At the RPBE+D3 level, ordered In$_{0.5}$Al$_{0.5}$Sb [Pmn2$_1$] shows a volume of 32.6 Å³ per atom.
According to PBE, t-PtBi$_2$ (biaxially strained by -3% in the (0001) plane) has a volume of 26.5 Å³ per atom. When unstrained PtBi2 (Pa-3) is measured, the volume is 25.09 Å³/atom (diffraction).
According to r²SCAN+rVV10, Ga$_2$InN$_2$Sb [P3m1] has a volume of 18.2 Å³ per atom.
At the RPBE level, ZnTe [F$\bar{4}$3m] ([001] axis strained uniaxially by -1.6%) shows a volume of 30.4 Å³ per atom. As measured, unstrained ZnTe (F-43m) has a volume of 28.22 Å³/atom (diffraction).
According to PBE+D3(BJ), SnCSi$_2$Te$_8$ [P3m1] has a volume of 53.7 Å³ per atom.
According to PET-MAD-S 1.6 (machine-learned potential), Pb$_2$SrTi$_3$O$_9$ [Cmmm] (4 GPa) has a volume of 11.8 Å³ per atom.
According to rev-vdW-DF2, β-quartz SiO$_2$ has a volume of 13.8 Å³ per atom. Experiment gives it a volume of 13.23 Å³/atom (diffraction).
According to GFN1-xTB (tight binding), wurtzite InP [P63mc] has a volume of 26.7 Å³ per atom. As measured, InP (F-43m) has a volume of 25.41 Å³/atom (diffraction).